Computed values

We ran DFT-r2SCAN on Ir2Ge3 (R-3c) and found that its net spin moment is 0.00 Bohr magnetons per atom.

We ran DFT-HSE06 on Na3AlSe3 (P2_1/c) and found that its calculated lowest direct bandgap is 3.68 eV.

When the (1 0 0) NiBi3 surface (Pnma) (without spin polarization) is calculated with r2SCAN+rVV10, the surface energy is 0.39 J m⁻².

When YInS2 (R-3m) is calculated with DD-r2SCANH with spin-orbit coupling, the DD-r2SCANH minimum direct gap minus fundamental gap is 1.06 eV.

When Mg4HgS5 (I-4) is calculated with DFT-HSE06, the calculated band gap is 3.43 eV.

When the (1 1 0) Al4Sb3As surface (P-43m) is calculated with HSE06, as a correction to r2SCAN+rVV10, the HSE06 E_vac − E_VBM at the most stable surface is 5.27 eV and the depth of the HSE06 conduction band minimum below the vacuum level is 3.75 eV.

We ran DFT-r2SCAN on the (1 1 1) CaIr2B2 surface (Fddd) and found that its surface energy is 1.55 J m⁻².

We ran DFT-r2SCAN on HfPt4Zn3 (Pmma) and found that its volume is 15.2 A^3/atom.

We ran r2SCANh on Cd7SnSi8As4P12 (P1) and found that its net spin moment is 0.00 Bohr magnetons per atom.

When lead diselenide (P-3m1) is calculated with r2SCAN+rVV10, the interlayer slip barrier per unit area is 11.11 meV/Å^2 and the interlayer sliding barrier (at the harder gap if there are two) is 11.11 meV/Å^2.

We ran DFT-HSE06 on Pr3Si2S8Cl (C2/c) (remark: 4f levels left out) and found that its calculated band gap is 3.72 eV.

When Hf2CuAs (P2_1/m) is calculated with DFT-r2SCAN, the formation energy per atom is -0.70 eV atom⁻¹.

We ran r2SCAN+rVV10 on Sc2OsSn (Fm-3m) and found that its net spin moment is 0.00 Bohr magnetons per atom.

As measured, MgF2 (P42/mnm) has a volume of 10.73 Å³/atom (diffraction). When tetragonal magnesium fluoride is calculated with r2SCAN+rVV10, the volume is 10.7 A^3/atom.

When AuTi5N4 (P6_3/mmc) is calculated with DFT-PBEsol, the modulus of rigidity (G) is 119 GPa and the Young's modulus of elasticity is 306 GPa.

Experimentally, LaAuAl3 (I4mm) has a band gap of 0 eV (a metal, no gap). We ran DFT-r2SCAN on LaAuAl3 (I4mm) and found that its calculated band gap is 0.00 eV.

When LuBi15Zr8O40 (P1) is calculated with r2SCANh, the calculated band gap is 3.13 eV.

We ran DFT-r2SCAN on La4Ga2O9 (P21/c) and found that its net spin moment is 0.00 Bohr magnetons per atom.

We ran RPBE on AcAu4Zn6 (P-6m2) and found that its RPBE adsorption energy difference ΔE_Cl − ΔE_OH is -0.631 eV.

When GaAl2N3 (alloy, P63mc) is measured, the band gap is 4.87 eV (film, optical transmittance and reflectance). We ran DFT-HSE06 on GaAl2N3 (Cm) and found that its calculated band gap is 4.72 eV.

We ran r2SCAN+rVV10 on Cs2GeTe4 (Pnma) and found that its minimum site-exchange energy of two unlike atoms is 1.72 eV.

When the (1 2 1) RuIr4 surface (I4/m) is calculated with RPBE, the RPBE molecular adsorption energy of N2 is -0.26 eV.

We ran DFT-r2SCAN on the (1 0 1) NiIr4 surface (I4/m) and found that its surface energy is 2.89 J m⁻².

We ran DFT-r2SCAN on TiW (Cmmm) and found that its modulus of rigidity (G) is 56 GPa and its Young's modulus of elasticity is 154 GPa.